DFT results

According to EAM (force field), Fe2Pd5Ni (No. 139) has a K_0 of 184 GPa.

At the r²SCAN+rVV10 level, a (110)-oriented surface of GaRh2Mn (No. 225) (slab thickness = 10.6 Å) shows a surface formation energy of 2.29 J m⁻².

According to HSE06+D3(BJ), BiS2 (No. 12) has a calculated largest gap near E_F of 1.706 eV and a calculated highest occupied to lowest unoccupied eigenvalue gap of 1.706 eV. As measured, it has an optical gap of 1.1 eV (at an unstated temperature, by UV-Vis-NIR spectroscopy).

At the HSE06 level, a neutral Ga vacancy (site 2 of 2) in HgGa2S2Se2 (C2) (35-atom cell) (remark: doubtful) shows a calculated largest gap near E_F of 1.181 eV.

At the r²SCAN level, Cu substituting for Cr in La2Cr2C3 (C2/m) (1 in 8) shows a substitutional energy of 1.00 eV.

According to PBEsol, V substituting for Mo (site 1 of 4) in TaMo3 (P4/mmm) (1 in 24) has a density of states N(E) averaged over approximately E_F ± 0.4 eV of 0.571 states/eV per atom.

According to PBEsol, a (100)-oriented surface of Au2RbPSe4 (No. 23) (slab thickness = 12.8 Å) has an E_vac − E_CBM of 3.41 eV.

According to r²SCAN+D3(BJ), a freestanding sheet of Y2GeCl2 (No. 166) (number of layers: 3) has a calculated E_g of 0.32 eV.